Simulation summary

HSE06@PBE predicts that tetragonal MgCl$_2$ (space group #136) (-2% biaxial strain in the (001) plane) has a theoretical E$_g$ (direct) of 6.033 eV. In experiments on unstrained MgCl2 (R-3m), the band gap is 7.5 eV (estimated from Cl K X-ray emission and absorption spectra).

optB88-vdW gives monoclinic GeSn$_2$S$_3$Se$_3$ (space group #8) a theoretical E$_g$ (direct) of 0.584 eV.

r2SCAN0 gives anatase TiO$_2$ (space group #141) (-1.5% biaxial strain in the (001) plane) a theoretical E$_g$ (direct) of 5.194 eV. As measured, unstrained TiO2 (anatase, I41/amd) has a smallest direct gap of 3.5 eV.

hybrid DFT (HSE06) predicts that orthorhombic Ti$_3$SiO$_8$ (space group #65) (+3.6% shear strain between [010] and [100]) has a theoretical E$_g$ (direct) of 3.151 eV.

DFT (r2SCAN) predicts that zincblende ZnS (+2.4% biaxial strain in the (001) plane, other dimensions held) has a theoretical E$_g$ (direct) of 2.254 eV. Measurements on unstrained ZnS (sphalerite, F-43m) find a band gap of 3.7 eV (0 K).

HSEsol predicts that monoclinic Ga$_2$GeSiO$_7$ (space group #8) has a theoretical E$_g$ (direct) of 4.611 eV.

HSE06@PBE gives monoclinic Sn$_2$CSiO$_8$ (space group #5) (+1% biaxial strain in the (100) plane) a theoretical E$_g$ (direct) of 4.260 eV.

DFT (LDA) gives monoclinic Sb$_2$As$_2$Se$_3$Te$_3$ (space group #6) (+2.4% uniaxial strain along [100]) (remark: doubtful: the gap is so narrow that the bands may be crossed or inverted) a theoretical E$_g$ (direct) of 0.315 eV.

DFT-PBEsol predicts that rhombohedral Sc$_2$O$_3$ (space group #167) (on the lattice of Ga2O3) has a theoretical E$_g$ (direct) of 4.699 eV. Measurements on unstrained Sc2O3 (Ia-3) find a band gap of 5.7 eV.

DFT-PBEsol gives rhombohedral TiSn$_3$S$_8$ (space group #166) (+2.25% biaxial strain in the (0001) plane) a theoretical E$_g$ (direct) of 0.439 eV.

PBE0 predicts that hexagonal Sc$_5$Al$_3$N$_8$ (space group #187) (P-6m2 order with 75% unlike pairs) has a theoretical E$_g$ (direct) of 4.000 eV.

PBE+D3(BJ) predicts that trigonal In4S2SeTe (space group #156) (+1% biaxial strain parallel to (0001)) has a theoretical E$_g$ (direct) of 0.218 eV.